- rock-salt NbN, in the unit cell of ZrN: PBE K0 175 GPa [lab value: unstrained NbN (Fm-3m): bulk modulus = 348 GPa]
- ordered Si₀.₅Ge₀.₅ in P3m1: Tersoff (force field) average volume per atom 21.3 Å³/atom
- LuTaO₄ in P4̄m2: r2SCAN computed band gap Eg 2.48 eV
- Ge₂N₂O in Cmc2₁: r2SCAN a-axis length 9.339 Å, b lattice parameter 5.782 Å, lattice constant c 5.130 Å, ρ 4.538 g/cm3, average distance from each atom to its closest neighbor 1.787 Å, shortest N nearest-neighbour distance 1.824 Å [lab value: a = 9.312, b = 5.755, c = 5.105 Å (diffraction, on the paper's own axes)]